Calculated properties

Ba2F2GaInO4 in I4/mmm, #139 / DFT (LDA) / atomic volume: 13.4 Å^3/atom
BNNiP in P-6m2, #187 / DFT (LDA) / density of states N(E) averaged over approximately E_F ± 0.2 eV: 0.531 states/eV per atom
NiCuAl3 in P3m1, +3.6% shear strain between [1-100] and [0001] / PET-OMAD-S (machine-learned potential) / strain energy: 4.213 meV atom⁻¹ / σ_shear: 2.654 GPa
Rh, at p = 9 GPa / DFT (LDA) / atomic volume: 12.9 Å^3/atom; vs experiment: Rh (Fm-3m) at ambient pressure: volume = 13.75 Å³/atom (diffraction)
CdS2Zn in P3m1, #156, -3.6% axial strain along [1-100] at fixed cross-section / PBE+D3(BJ) / strain energy: 8.213 meV atom⁻¹ / uniaxial stress σ (positive in tension): -3.237 GPa
AuS in F-43m, #216 / PW91 / atomic volume: 23.0 Å^3/atom
SeSn in Cmcm, #63, -0.5% axial strain in the [100] direction / rVV10 / unit cell dimension a: 4.302 Å / unit-cell edge length b: 11.99 Å / c: 4.361 Å / density: 5.835 g/cc / average distance from each atom to its closest neighbor: 2.768 Å / distance from selenium to the closest atom in its first coordination shell: 2.768 Å; vs experiment: unstrained SeSn (orthorhombic, Pnma): density = 6.18 g/cm³
CSi7 in Cm, #8 / DFT (PBEsol) / density of states N(E) averaged over approximately E_F ± 0.2 eV: 0.069 states/eV per atom